3C-SiC (F-43m): theory against experiment

Direct gap: calculated: GGA-PBE 4.53 eV; r²SCAN 5.06 eV; TPSS 4.62 eV; GW (G0W0 from r²SCAN) 5.87 eV; HSE06@PBE 5.76 eV; PBE0 6.50 eV; AK13 5.21 eV; GW (G0W0 from PBEsol) 5.60 eV; GW (G0W0 from PBE) 5.61 eV; MS2 4.87 eV; r²SCAN+D4 5.06 eV; GW (G0W0 from LDA) 5.68 eV; HSE 5.73 eV; mBJ 5.53 eV | measured: 6.0 eV (smallest direct gap, 3C, 298 K); 5.8 eV (smallest direct gap, 3C, X5v-X1c critical point transition, assigned with band calculation, reflectivity)
Cohesive energy: calculated: the RPA on formation and cohesion (on r²SCAN's orbitals) 6.14 eV/atom; r²SCAN+rVV10 6.59 eV/atom; AFQMC 6.468 eV/atom; AFQMC on cohesion (with the RPA's size correction) 6.47 eV/atom; r²SCAN 6.44 eV/atom; GGA-PBE 6.41 eV/atom; diffusion Monte Carlo on cohesion (with LDA's fixed nodes) 6.48 eV/atom | measured: 1185 kJ/mol, or 6.141 eV per atom (zinc blende); 6.34 eV per atom (β (cubic)); 1227 kJ/mol, or 6.359 eV per atom (β, 0 K, from formation enthalpies)
Thermal expansion at 300 K: calculated: GGA-PBE 2.511 10⁻⁶/K; PET-OMAD-S (machine-learned potential) 2.385 10⁻⁶/K; r²SCAN 2.5 10⁻⁶/K; r²SCAN, quasi-harmonic to first order 2.5 10⁻⁶/K; GGA-PBEsol 2.32 10⁻⁶/K | measured: 4.5 10⁻⁶/K (β)
Longitudinal speed of sound: calculated: BEEF-vdW 12.1 km/s; PBE+D3 12.14 km/s; BLYP 12 km/s; GGA-PBEsol 12.1 km/s; r²SCAN 12.45 km/s; MACE-MPA-0+D3(BJ) (machine-learned potential) 11.64 km/s; LDA 12.2 km/s; RPBE 12 km/s; vdW-DF-cx 12.18 km/s; PBEsol+D3 12.15 km/s; optB88-vdW 12.18 km/s; AM05 12.09 km/s; revPBE 12.17 km/s; GGA-PBE 12.07 km/s | measured: 11.2 km/s (cubic)
Volume: calculated: HSE 10.28 Å³/atom; optB88-vdW 10.48 Å³/atom; LDA 10.14 Å³/atom; optB86b-vdW 10.46 Å³/atom; PET-OMAD-S+D3(BJ) (machine-learned potential) 10.16 Å³/atom; r²SCAN-L 10.33 Å³/atom; PET-OMAD-S (machine-learned potential) 10.34 Å³/atom; Tersoff (force field) 10.09 Å³/atom; GGA-PBE 10.5 Å³/atom; vdW-DF-cx 10.57 Å³/atom; revPBE+SOC 10.6 Å³/atom; PBE0 10.28 Å³/atom; GGA-PBEsol 10.35 Å³/atom; r²SCAN 10.33 Å³/atom | measured: 10.35 Å³/atom (diffraction)
Poisson's ratio: calculated: HSE 0.163; r²SCANh 0.157; BEEF-vdW 0.153; GGA-PBEsol 0.17; r²SCAN+D3 0.158; GGA-PBE 0.16; LDA 0.171; WC 0.163; vdW-DF2 0.129; HSEsol 0.168; r²SCAN+D4 0.157; PET-OMAD-S (machine-learned potential) 0.179; vdW-DF3-opt2 0.162; rev-vdW-DF2 0.161 | measured: 0.19 (β); 0.16 (β, cubic, polycrystal, CVD material)